inverse spinel NFO in Imma
functional: DFT (r2SCAN)
remark: without LO-TO splitting
ω_max(Γ): 674 1/cm
experiment: NiFe2O4 (spinel, Fd-3m): highest zone-centre phonon = 700 cm⁻¹ (powder, Raman)

spinel CdCr2O4 in Fd-3m
functional: DFT (PBE)
remark: without LO-TO splitting
ω_max(Γ): 643 1/cm
experiment: highest zone-centre phonon = 647 cm⁻¹ (cubic spinel, single crystal, 290 K, Raman scattering)

rock-salt silver(I) bromide in Fm-3m
functional: PBE0
remark: without LO-TO splitting
ω_max(Γ): 69 1/cm
experiment: highest zone-centre phonon = 79 cm⁻¹ (290 K, far-infrared reflection)

S3SnZr in Pnma
functional: DFT (r2SCAN)
remark: without LO-TO splitting
ω_max(Γ): 332 1/cm
experiment: highest zone-centre phonon = 331.5 cm⁻¹ (single crystal, 5 K, Raman)